Calculated properties

gallium(II) sulfide (GaS) (space group R-3m, no. 166), sheet, 2-layer stack
functional: PBE0@PBE
calculated minimum direct energy gap: 3.569 eV
measured: GaS (3-layer polytype, R-3m): band gap = 2.55 eV (film, room-temperature photoluminescence)

Cu4Na2S3 (space group C2/m, no. 12), neutral vacant S site (site 3 of 3), supercell size: 36 atoms
functional: vdW-DF-cx
calculated largest energy gap near the Fermi level: 0.472 eV
calculated energy of the lowest unoccupied state relative to the highest occupied state: 0.472 eV

Sc2Ge2SeS4 (space group P3m1, no. 156)
functional: PBE0
remark: doubtful: it includes the strain energy of another functional's geometry
Sc2Ge2Se5–Sc2Ge2S5 mixing energy (P-3m1 endmembers as reference): 19.09 meV per atom

layered lithium niobite, neutral H interstitial, (0001) biaxial strain ε = +1%, 32-atom cell, relative to the pure elements
functional: PBE
formation enthalpy: 2.35 eV